Relaxed structures from a DFT study of Be on Ga's site in Ga2O3 (R-3c)

They can include metastable forms and reference structures, such as a clean host or a free molecule. Learned potentials proposed many of the starting structures, and made any amorphous part.

A periodic cell (BeGa31O48, charge +1), relaxed in DD-RSH-CAM with forces of up to 0.30 eV/Å left:
80
Lattice="-4.9855 -8.6352 0 -9.971 0 0 -4.9855 -2.8784 -8.9624" pbc="T T T"
Ga -14.937 -8.65 -8.664
Ga -9.978 -8.575 -8.69
Ga -12.354 -4.242 -8.681
Ga -7.408 -4.244 -8.648
O -13.95 -10.073 -7.851
O -9.03 -9.992 -7.855
O -16.685 -8.716 -7.875
O -11.711 -8.717 -7.859
O -9.188 -7.021 -7.855
O -9.162 -4.421 -7.857
O -11.64 -2.679 -7.898
O -6.617 -2.667 -7.857
O -14.226 -6.979 -7.848
O -11.489 -5.707 -7.827
O -6.401 -5.674 -7.811
Be -5.126 -2.396 -7.226
O -13.975 -3.761 -7.088
Ga -12.487 -7.18 -7.027
Ga -7.462 -7.167 -7.001
Ga -9.935 -2.877 -7.008
Ga -17.435 -10.042 -6.559
Ga -12.438 -10.103 -6.439
Ga -9.971 -5.788 -6.438
Ga -15.025 -5.714 -6.281
O -13.36 -3.155 -5.924
O -10.653 -10.285 -5.695
O -15.74 -10.224 -5.625
O -8.225 -8.562 -5.62
O -13.228 -8.548 -5.611
O -15.961 -7.228 -5.58
O -10.954 -7.237 -5.616
O -13.243 -5.941 -5.608
O -8.254 -5.939 -5.594
O -10.703 -4.227 -5.609
O -8.463 -2.889 -5.596
O -5.845 -4.307 -5.379
Ga -14.966 -8.675 -4.776
Ga -9.96 -8.7 -4.818
Ga -12.406 -4.448 -4.756
Ga -7.566 -4.376 -4.719
Ga -12.472 -7.274 -4.208
Ga -7.484 -7.244 -4.166
Ga -5.125 -2.965 -4.223
Ga -9.988 -2.889 -4.206
O -4.245 -1.4 -3.451
O -11.486 -8.685 -3.377
O -6.509 -8.686 -3.35
O -14.208 -7.362 -3.362
O -9.225 -7.375 -3.364
O -11.72 -5.684 -3.388
O -4.01 -4.34 -3.402
O -11.738 -3.033 -3.421
O -6.779 -5.682 -3.285
O -9.025 -4.329 -3.338
O -6.796 -3.013 -3.287
O -9.237 -1.335 -3.345
Ga -5.012 -5.783 -2.555
Ga -2.539 -1.474 -2.56
Ga -9.986 -5.797 -2.547
Ga -7.505 -1.434 -2.52
Ga -9.965 -8.639 -1.968
Ga -12.512 -4.329 -1.991
Ga -14.978 -8.648 -1.945
Ga -7.479 -4.31 -1.905
O -10.732 -7.074 -1.151
O -13.462 -5.748 -1.153
O -10.779 -4.496 -1.165
O -13.228 -8.775 -1.073
O -8.217 -8.77 -1.138
O -5.741 -7.063 -1.137
O -8.486 -5.737 -1.094
O -5.732 -4.417 -1.111
O -3.214 -2.75 -1.147
O -10.909 -1.459 -1.067
O -5.946 -1.433 -1.125
O -8.271 -2.706 -1.004
Ga -12.476 -7.158 -0.351
Ga -10.045 -3.002 -0.381
Ga -7.461 -7.175 -0.301
Ga -4.931 -2.849 -0.301

A periodic cell (BeGa31O48, charge -1), relaxed in DD-RSH-CAM with forces of up to 0.27 eV/Å left:
80
Lattice="-4.9855 -8.6352 0 -9.971 0 0 -4.9855 -2.8784 -8.9624" pbc="T T T"
Ga -9.96 -8.654 -8.662
Ga -14.953 -8.635 -8.657
Ga -12.481 -4.316 -8.662
Ga -7.463 -4.301 -8.662
O -9.053 -10.178 -7.883
O -14.253 -4.338 -7.883
O -6.599 -2.753 -7.882
O -13.949 -10.079 -7.845
O -16.704 -8.782 -7.846
O -11.694 -8.764 -7.836
O -9.21 -7.078 -7.83
O -14.207 -7.041 -7.844
O -11.493 -5.753 -7.831
O -6.5 -5.749 -7.835
O -9.2 -4.437 -7.831
O -11.711 -2.756 -7.834
Be -4.982 -2.879 -7.715
Ga -12.482 -7.198 -6.998
Ga -7.464 -7.216 -6.998
Ga -9.958 -2.861 -6.998
Ga -17.538 -10.154 -6.417
Ga -12.349 -10.114 -6.418
Ga -9.969 -5.758 -6.422
Ga -14.978 -5.642 -6.418
O -15.715 -10.214 -5.615
O -13.212 -8.51 -5.614
O -8.245 -8.53 -5.614
O -15.938 -7.191 -5.614
O -10.956 -7.18 -5.588
O -13.23 -5.871 -5.615
O -8.243 -5.905 -5.589
O -10.708 -4.194 -5.588
O -8.433 -2.878 -5.613
O -10.755 -10.134 -5.476
O -5.789 -4.254 -5.475
O -13.364 -2.891 -5.475
Ga -14.955 -8.638 -4.82
Ga -9.973 -8.622 -4.741
Ga -12.447 -4.325 -4.741
Ga -7.489 -4.33 -4.741
Ga -4.983 -2.881 -4.355
Ga -12.469 -7.198 -4.191
Ga -7.469 -7.203 -4.19
Ga -9.965 -2.871 -4.191
O -6.497 -8.649 -3.377
O -14.206 -7.317 -3.376
O -9.204 -7.317 -3.352
O -11.703 -5.636 -3.352
O -8.998 -4.316 -3.353
O -9.201 -1.304 -3.375
O -11.493 -8.6 -3.313
O -6.746 -5.656 -3.312
O -3.994 -4.322 -3.324
O -11.665 -3.015 -3.313
O -6.725 -3.014 -3.324
O -4.229 -1.3 -3.323
Ga -9.968 -5.758 -2.518
Ga -4.991 -5.745 -2.541
Ga -2.499 -1.456 -2.541
Ga -7.458 -1.441 -2.54
Ga -14.955 -8.636 -1.995
Ga -9.959 -8.652 -1.941
Ga -12.48 -4.319 -1.942
Ga -7.467 -4.302 -1.941
O -13.221 -8.766 -1.136
O -8.222 -8.761 -1.101
O -10.714 -7.076 -1.106
O -5.741 -7.075 -1.135
O -13.44 -5.77 -1.1
O -8.457 -5.745 -1.105
O -10.736 -4.458 -1.107
O -5.739 -4.452 -1.098
O -3.248 -2.752 -1.098
O -8.244 -2.747 -1.1
O -10.945 -1.438 -1.135
O -5.964 -1.44 -1.097
Ga -12.456 -7.207 -0.289
Ga -7.471 -7.188 -0.288
Ga -9.981 -2.881 -0.289
Ga -4.984 -2.88 -0.284

A periodic cell (BeGa31O48, net moment 1 μB), relaxed in HSE06 with forces of up to 0.22 eV/Å left:
80
Lattice="-4.9855 -8.6352 0 -9.971 0 0 -4.9855 -2.8784 -8.9624" pbc="T T T"
Ga -9.963 -8.661 -8.653
Ga -14.96 -8.625 -8.672
Ga -12.496 -4.325 -8.681
Ga -7.48 -4.31 -8.673
O -13.979 -10.096 -7.874
O -16.711 -8.792 -7.867
O -14.213 -7.04 -7.863
O -11.499 -5.751 -7.856
O -14.269 -4.334 -7.914
O -11.742 -2.76 -7.851
O -6.609 -2.753 -7.888
O -9.122 -10.196 -7.832
O -11.715 -8.765 -7.849
O -9.214 -7.083 -7.842
O -6.508 -5.747 -7.849
O -9.215 -4.436 -7.845
Be -5.003 -2.894 -7.792
Ga -12.488 -7.18 -7.027
Ga -7.461 -7.219 -7.026
Ga -10.006 -2.879 -7.015
Ga -12.491 -10.095 -6.532
Ga -17.56 -10.173 -6.431
Ga -9.96 -5.759 -6.442
Ga -14.985 -5.625 -6.439
O -15.736 -10.22 -5.631
O -13.233 -8.515 -5.647
O -8.248 -8.542 -5.645
O -15.94 -7.182 -5.632
O -10.952 -7.178 -5.608
O -13.236 -5.864 -5.636
O -8.237 -5.899 -5.601
O -10.712 -4.199 -5.611
O -8.443 -2.871 -5.636
O -10.841 -10.079 -5.456
O -5.775 -4.217 -5.493
O -13.401 -2.896 -5.47
Ga -14.974 -8.643 -4.848
Ga -12.431 -4.334 -4.764
Ga -7.487 -4.311 -4.778
Ga -9.905 -8.526 -4.722
Ga -4.938 -2.956 -4.252
Ga -12.487 -7.198 -4.225
Ga -7.434 -7.172 -4.207
Ga -9.969 -2.869 -4.202
O -11.485 -8.646 -3.406
O -6.499 -8.646 -3.402
O -14.204 -7.322 -3.391
O -9.178 -7.31 -3.362
O -11.703 -5.652 -3.373
O -8.987 -4.311 -3.374
O -6.698 -2.992 -3.363
O -9.198 -1.307 -3.396
O -4.234 -1.311 -3.351
O -6.732 -5.643 -3.318
O -3.986 -4.347 -3.308
O -11.668 -3.024 -3.325
Ga -7.468 -1.454 -2.552
Ga -2.488 -1.456 -2.564
Ga -9.971 -5.753 -2.54
Ga -4.989 -5.767 -2.528
Ga -14.947 -8.649 -2.024
Ga -7.469 -4.316 -1.955
Ga -9.953 -8.675 -1.934
Ga -12.479 -4.325 -1.937
O -13.216 -8.756 -1.157
O -5.734 -7.09 -1.15
O -10.946 -1.438 -1.156
O -8.222 -8.766 -1.125
O -10.718 -7.097 -1.149
O -13.444 -5.782 -1.093
O -8.463 -5.753 -1.123
O -10.736 -4.464 -1.123
O -5.746 -4.459 -1.107
O -8.244 -2.753 -1.134
O -3.252 -2.754 -1.108
O -5.973 -1.443 -1.116
Ga -7.464 -7.195 -0.35
Ga -12.441 -7.209 -0.31
Ga -9.983 -2.877 -0.309
Ga -4.992 -2.891 -0.298

A periodic cell (BeGa31O48, net moment 1 μB), relaxed in DD-RSH-CAM with forces of up to 0.26 eV/Å left:
80
Lattice="-4.9855 -8.6352 0 -9.971 0 0 -4.9855 -2.8784 -8.9624" pbc="T T T"
Ga -9.961 -8.664 -8.657
Ga -14.959 -8.62 -8.674
Ga -12.497 -4.322 -8.689
Ga -7.482 -4.313 -8.679
O -13.983 -10.095 -7.875
O -16.713 -8.794 -7.869
O -11.713 -8.766 -7.85
O -14.213 -7.038 -7.864
O -11.5 -5.75 -7.859
O -6.508 -5.749 -7.851
O -14.269 -4.339 -7.919
O -6.613 -2.75 -7.898
O -9.13 -10.202 -7.823
O -9.217 -7.085 -7.843
O -9.217 -4.438 -7.846
Be -5.006 -2.894 -7.79
O -11.744 -2.757 -7.85
Ga -12.487 -7.18 -7.025
Ga -7.462 -7.22 -7.025
Ga -10.007 -2.88 -7.01
Ga -12.504 -10.094 -6.543
Ga -17.567 -10.174 -6.434
Ga -9.958 -5.758 -6.445
Ga -14.984 -5.627 -6.439
O -15.733 -10.224 -5.63
O -13.231 -8.515 -5.645
O -8.255 -8.541 -5.641
O -15.943 -7.185 -5.632
O -10.952 -7.176 -5.608
O -13.233 -5.868 -5.634
O -8.237 -5.9 -5.602
O -10.712 -4.198 -5.611
O -8.442 -2.871 -5.635
O -10.84 -10.077 -5.466
O -5.776 -4.226 -5.484
O -13.392 -2.897 -5.46
Ga -14.973 -8.644 -4.845
Ga -12.427 -4.339 -4.758
Ga -7.486 -4.313 -4.774
Ga -9.911 -8.517 -4.71
Ga -12.485 -7.199 -4.22
Ga -7.433 -7.171 -4.21
Ga -4.932 -2.967 -4.249
Ga -9.966 -2.867 -4.202
O -11.482 -8.639 -3.399
O -6.495 -8.646 -3.404
O -14.204 -7.325 -3.389
O -9.176 -7.307 -3.363
O -11.7 -5.649 -3.371
O -8.986 -4.31 -3.373
O -6.697 -2.99 -3.369
O -9.197 -1.304 -3.394
O -4.235 -1.309 -3.351
O -6.729 -5.642 -3.319
O -3.983 -4.352 -3.303
O -11.666 -3.022 -3.325
Ga -2.487 -1.455 -2.562
Ga -7.464 -1.449 -2.552
Ga -9.968 -5.753 -2.537
Ga -4.989 -5.77 -2.522
Ga -14.945 -8.648 -2.024
Ga -7.469 -4.314 -1.961
Ga -9.956 -8.673 -1.939
Ga -12.479 -4.323 -1.938
O -13.218 -8.756 -1.153
O -10.947 -1.438 -1.159
O -8.224 -8.769 -1.127
O -10.716 -7.094 -1.147
O -5.736 -7.087 -1.148
O -13.444 -5.782 -1.089
O -8.461 -5.751 -1.123
O -10.735 -4.464 -1.121
O -5.746 -4.459 -1.111
O -8.242 -2.751 -1.137
O -3.255 -2.754 -1.108
O -5.973 -1.442 -1.119
Ga -7.468 -7.196 -0.352
Ga -12.433 -7.21 -0.317
Ga -9.983 -2.875 -0.309
Ga -4.996 -2.893 -0.297

A periodic cell (BeGa31O48, atomic moments summing to 0.9 μB), relaxed in r2SCAN with forces of up to 0.13 eV/Å left:
80
Lattice="-4.9855 -8.6352 0 -9.971 0 0 -4.9855 -2.8784 -8.9624" pbc="T T T"
Ga -14.945 -8.647 -8.664
Ga -9.966 -8.615 -8.687
Ga -7.441 -4.265 -8.665
Ga -12.488 -4.281 -8.642
O -13.941 -10.076 -7.862
O -9.043 -10.106 -7.88
O -16.698 -8.745 -7.874
O -11.703 -8.735 -7.866
O -14.222 -6.996 -7.87
O -9.197 -7.045 -7.861
O -6.451 -5.711 -7.866
O -9.185 -4.426 -7.859
O -11.687 -2.712 -7.871
O -6.594 -2.712 -7.88
O -11.493 -5.731 -7.849
O -14.154 -4.123 -7.584
Be -5.021 -2.702 -7.485
Ga -12.483 -7.188 -7.035
Ga -7.454 -7.177 -7.023
Ga -9.952 -2.867 -7.026
Ga -17.487 -10.084 -6.502
Ga -12.378 -10.108 -6.44
Ga -9.971 -5.772 -6.446
Ga -14.979 -5.64 -6.408
O -15.731 -10.21 -5.634
O -10.682 -10.21 -5.623
O -13.217 -8.531 -5.638
O -8.231 -8.531 -5.632
O -15.933 -7.183 -5.625
O -10.952 -7.206 -5.617
O -13.225 -5.904 -5.626
O -8.245 -5.914 -5.614
O -10.71 -4.204 -5.618
O -13.37 -2.953 -5.622
O -8.451 -2.876 -5.619
O -5.821 -4.248 -5.485
Ga -9.969 -8.662 -4.804
Ga -14.959 -8.636 -4.823
Ga -12.42 -4.388 -4.759
Ga -7.526 -4.342 -4.753
Ga -5.054 -2.911 -4.311
Ga -12.47 -7.231 -4.22
Ga -7.477 -7.216 -4.204
Ga -9.973 -2.863 -4.218
O -6.503 -8.66 -3.385
O -11.489 -8.639 -3.366
O -14.21 -7.324 -3.393
O -9.213 -7.346 -3.373
O -11.718 -5.656 -3.377
O -9.018 -4.31 -3.359
O -4.013 -4.313 -3.386
O -11.703 -3.016 -3.382
O -4.233 -1.351 -3.41
O -9.22 -1.303 -3.374
O -6.774 -5.654 -3.32
O -6.754 -3.002 -3.324
Ga -9.977 -5.78 -2.551
Ga -5.01 -5.752 -2.573
Ga -2.516 -1.452 -2.559
Ga -7.482 -1.426 -2.536
Ga -14.965 -8.631 -1.987
Ga -9.967 -8.649 -1.966
Ga -12.508 -4.321 -1.974
Ga -7.481 -4.297 -1.94
O -5.745 -7.063 -1.16
O -10.768 -4.493 -1.159
O -13.233 -8.769 -1.126
O -8.217 -8.765 -1.139
O -10.721 -7.08 -1.137
O -13.457 -5.761 -1.141
O -8.475 -5.735 -1.114
O -5.738 -4.435 -1.123
O -8.272 -2.724 -1.063
O -3.232 -2.742 -1.133
O -10.921 -1.442 -1.111
O -5.97 -1.429 -1.122
Ga -10.031 -2.964 -0.375
Ga -12.467 -7.188 -0.335
Ga -7.463 -7.177 -0.314
Ga -4.976 -2.855 -0.311
